Calculated properties

CuAu-ordered In0.5Ga0.5P was studied in PET-OMAD-S (machine-learned potential) (remark: without LO-TO splitting), where its highest zone-center phonon equals 330 cm⁻¹. Measurements on In0.5Ga0.5P (alloy, F-43m) find a highest zone-centre phonon of 372 cm⁻¹ (infrared transmission).